| compound | symmetry | observed | method | E_f [eV per atom] |
|---|---|---|---|---|
| YAu2 | I4/mmm | formation enthalpy -253.8 kJ/mol (high-temperature direct synthesis calorimetry) | PET-MAD-S 1.6 (machine-learned potential) | -0.9 |